Calculated properties

* PtS2 (Pa-3): rVV10 vt (polycrystal) 2.263 km/s, θD^el 290.6 K
* wurtzite zinc selenide: PBE+D3(BJ) vt (polycrystal) 2.247 km/s, θD^el 264.9 K [measured: ZnSe (F-43m): transverse speed of sound = 2.46 km/s; ZnSe (sphalerite, F-43m): Debye temperature = 278 K (0 K)]
* Cd3SnTe4 (I4/mmm): PET-OMAD-S (machine-learned potential) vt (polycrystal) 1.796 km/s, θD^el 197.2 K
* LuYTa2O8 (C2), at the lattice parameters of LaYTa2O8: DFT-PBEsol vt (polycrystal) 2.656 km/s, θD^el 377.0 K
* Pb2SSe (P4/mmm): DFT-r2SCAN vt (polycrystal) 1.990 km/s, θD^el 216.6 K
* InGaAl2O6 (Cm): DFT-PBEsol vt (polycrystal) 2.921 km/s, θD^el 443.6 K
* Ca2TiFeO6 (P4/mmm): DFT-PBEsol vt (polycrystal) 4.928 km/s, θD^el 737.4 K
* ZrHf3O8 (P2/m): DFT-r2SCAN vt (polycrystal) 3.582 km/s, θD^el 511.1 K
* Li2HSeCl (Imma): DFT-PBEsol vt (polycrystal) 1.265 km/s, θD^el 158.1 K
* Ga2AlP2As (P3m1): DFT-PBE vt (polycrystal) 3.465 km/s, θD^el 409.6 K
* ZnSiO3 (Imm2), started as Imm2: DFT-PBEsol vt (polycrystal) 4.153 km/s, θD^el 671.4 K
* SnSiGe2O8 (C2/m), C2/m ordering, 33% unlike pairs: rigid-ion Morse (force field) vt (polycrystal) 4.870 km/s, θD^el 755.9 K
* Sc2AlGaN4 (P-1), P-1 ordering, 80% unlike pairs: PET-OMat-S (machine-learned potential) vt (polycrystal) 5.189 km/s, θD^el 783.4 K
* InGaAsP (Pmm2): DFT-PBEsol vt (polycrystal) 2.691 km/s, θD^el 309.3 K
* VHfSi2 (Pmmm): DFT (LDA) vt (polycrystal) 2.693 km/s, θD^el 369.2 K
* MgMnSeTe (Pmm2): PBEsol+U (remark: not the ground state) vt (polycrystal) 1.749 km/s, θD^el 190.6 K
* Ga2AlSb3 (I-4m2): DFT-r2SCAN vt (polycrystal) 2.587 km/s, θD^el 277.9 K
* Al2AsSb (P-4m2): DFT (LDA) vt (polycrystal) 2.976 km/s, θD^el 335.8 K
* Ga3AlAs4 (P-4m2): DFT-PBE vt (polycrystal) 2.939 km/s, θD^el 337.7 K
* TiSiTaC3 (C222): PET-OMAD-S (machine-learned potential) vt (polycrystal) 3.209 km/s, θD^el 463.5 K
* Hg3SSeTe (P3m1): DFT-PBE (remark: doubtful: the k-mesh, or the interpolation on it, may be too coarse) vt (polycrystal) 1.237 km/s, θD^el 131.6 K
* ScIn3O6 (R-3): SevenNet-l3i5+D3(BJ) (machine-learned potential) vt (polycrystal) 3.151 km/s, θD^el 450.6 K
* LiAuS2 (Pnnm): DFT (LDA) vt (polycrystal) 1.535 km/s, θD^el 196.7 K
* MgCd2ZnTe4 (Pm): DFT-PBEsol vt (polycrystal) 1.694 km/s, θD^el 177.6 K
* Ga3P2Sb (P3m1), at the lattice parameters of In3P2Sb: DFT (LDA) (remark: doubtful: the k-mesh, or the interpolation on it, may be too coarse) vt (polycrystal) 2.444 km/s, θD^el 263.1 K
* InAl2P2Sb (P3m1): DFT-PBE vt (polycrystal) 2.966 km/s, θD^el 333.4 K
* RhNiAl2 (C2/m): DFT-PBEsol vt (polycrystal) 3.077 km/s, θD^el 436.7 K
* rutile-type nickel(II) fluoride: DFT-PBEsol vt (polycrystal) 2.929 km/s, θD^el 442.4 K [measured: transverse speed of sound = 3.088 km/s (rutile, 300 K, isotropic Hill average from single-crystal elastic constants, ultrasonic pulse), Debye temperature = 459 K (single crystal, from elastic constants)]
* InCu7O4 (C2/m): DFT-r2SCAN vt (polycrystal) 1.124 km/s, θD^el 157.8 K
* YNbO4 (P2/c): DFT-PBEsol vt (polycrystal) 3.505 km/s, θD^el 509.5 K
* ZrW2Mo (P2/m): RPBE vt (polycrystal) 2.401 km/s, θD^el 309.2 K
* wurtzite indium phosphide (P6_3mc): PET-OMAD-S (machine-learned potential) vt (polycrystal) 2.506 km/s, θD^el 283.3 K [measured: InP (zincblende, F-43m): transverse speed of sound = 3.103 km/s (300 K, one of two shear modes), Debye temperature = 321 K (0 K)]